Within r²SCAN, hexagonal NbB₂ (-0.5% uniaxial strain along [0001]) is found to have a theoretical electronic band gap of 0.0 eV. In the lab, unstrained NbB2 (P6/mmm) shows a band gap of 0 eV (a metal, no gap). Within PBE, WNbSi₄ (P4/mmm) is found to have a theoretical electronic band gap of 0.0 eV. YScAlN3 (P3m1) was studied in PW91, where its theoretical electronic band gap equals 0.4 eV. Within mBJ, half-Heusler ScNiSb (+1.2% uniaxial strain along [001]) is found to have a theoretical electronic band gap of 0.2 eV. Experimentally, unstrained ScNiSb (F-43m) has a band gap of 0.38 eV (Arrhenius fit of resistivity). K₂PdC₂ (P3̄m1) (+1.5% uniaxial strain along [0001]) was studied in HSE06@PBE, where its theoretical electronic band gap equals 2.4 eV. Measurements on K2PdC2 (P-3m1) find an optical gap of 2.55 eV (at the absorption edge's inflection point, at an unstated temperature, by diffuse reflectance, on a powder). Within PBE0@PBE, Ba₂SrAl₃Si₃H₃ (R3) is found to have a theoretical electronic band gap of 1.7 eV. VFe₂Cd (Fm3̄m) was studied in PBEsol (remark: doubtful), where its theoretical electronic band gap equals 0.0 eV. Within PW91, rock-salt ScAs (Fm-3m) is found to have a theoretical electronic band gap of 0.0 eV. Measurements on it find a band gap of 0 eV (metallic, no gap). Within vdW-DF, 3R-CuAlO₂ is found to have a theoretical electronic band gap of 1.8 eV. Within HSE06@PBE, cristobalite-type BPO₄ (I4̄) (+3% biaxial strain in the (100) plane) is found to have a theoretical electronic band gap of 9.2 eV. Ga₂NP (Pmc2₁) was studied in GW (G0W0@PBE), where its theoretical electronic band gap equals 0.9 eV. Within r²SCAN, NbRh3 (Pm-3m) is found to have a theoretical electronic band gap of 0.0 eV.